{"compound": "GdLuCo2Si2", "space_group": "Imma", "method": "hybrid DFT (HSE06)", "cell volume per atom [Å³ per atom]": 17}
{"compound": "Pb4GeS4Se", "space_group": "R3m", "method": "SevenNet-l3i5 (machine-learned potential)", "cell volume per atom [Å³ per atom]": 26}
{"compound": "PbAl2HfSe6", "space_group": "R-3", "method": "DFT (r2SCAN)", "cell volume per atom [Å³ per atom]": 27}
{"compound": "Ti2Sn", "space_group": "P63/mmc", "system": "+3% biaxial strain in the (0001) plane", "method": "r²SCAN+SOC", "cell volume per atom [Å³ per atom]": 19, "experiment": "unstrained Ti2Sn (P63/mmc): volume = 17.81 Å³/atom (diffraction)"}
{"compound": "CoGaSn", "space_group": "F-43m", "method": "SevenNet-l3i5 (machine-learned potential)", "cell volume per atom [Å³ per atom]": 18}
{"compound": "CaNbNO2", "space_group": "I4cm", "method": "DFT (r2SCAN)", "cell volume per atom [Å³ per atom]": 12}
{"compound": "Cd5STe4", "space_group": "I-4m2", "method": "LAK", "cell volume per atom [Å³ per atom]": 35}
{"compound": "Cs2H2FCl3", "space_group": "Fmm2", "system": "-1.2% uniaxial strain along [100]", "method": "DFT (LDA)", "cell volume per atom [Å³ per atom]": 25}
{"compound": "ZrTiTa10", "space_group": "C2/m", "method": "EAM (force field)", "cell volume per atom [Å³ per atom]": 18}
{"compound": "Li4RaSb2", "space_group": "R-3m", "system": "-0.5% biaxial strain in the (0001) plane", "method": "DFT-PBEsol", "cell volume per atom [Å³ per atom]": 25}
{"compound": "BaSrCa2O4", "space_group": "Cmmm", "method": "rigid-ion Morse (force field)", "cell volume per atom [Å³ per atom]": 16}
{"compound": "HfO2", "space_group": "C2/m", "method": "LDA+U", "cell volume per atom [Å³ per atom]": 14, "experiment": "HfO2 (P21/c): volume = 11.53 Å³/atom (diffraction)"}
{"compound": "Nb2IrPt5", "space_group": "I4/mmm", "system": "-3% uniaxial strain along [100]", "method": "BEEF-vdW", "cell volume per atom [Å³ per atom]": 16}
{"compound": "Al2MoNi", "space_group": "Cmmm", "method": "HISS", "cell volume per atom [Å³ per atom]": 13}
{"compound": "Sn4SSe2Te", "space_group": "Cmmm", "method": "DFT (LDA)", "cell volume per atom [Å³ per atom]": 27}
{"compound": "TaSnSe2", "space_group": "P-6m2", "method": "LAK", "cell volume per atom [Å³ per atom]": 25}
{"compound": "SrAg5", "space_group": "F-43m", "method": "DFT (r2SCAN)", "cell volume per atom [Å³ per atom]": 21, "experiment": "SrAg5 (P6/mmm): volume = 21.29 Å³/atom (diffraction)"}
{"compound": "La4O4TeS", "space_group": "Cmmm", "method": "hybrid DFT (HSE06)", "cell volume per atom [Å³ per atom]": 21}
{"compound": "CuPt-type Ga2AsSb", "system": "+3% biaxial strain in the (0001) plane", "method": "DFT (r2SCAN)", "cell volume per atom [Å³ per atom]": 27}
{"compound": "Cr3Si-type Ta3Pt", "method": "MACE-MPA-0 (machine-learned potential)", "cell volume per atom [Å³ per atom]": 17}
{"compound": "Fr4Au4Se3S", "space_group": "Imm2", "system": "at 4.5 GPa", "method": "PET-MAD-S 1.6 (machine-learned potential)", "cell volume per atom [Å³ per atom]": 31}
{"compound": "RbKNa2MgZn3P4", "space_group": "Cm", "method": "DFT (r2SCAN)", "cell volume per atom [Å³ per atom]": 23}
{"compound": "RbKCa2Sb2", "space_group": "P4mm", "method": "TPSSh", "cell volume per atom [Å³ per atom]": 41}
{"compound": "O3-LiMoO2", "method": "hybrid DFT (HSE06)", "cell volume per atom [Å³ per atom]": 9}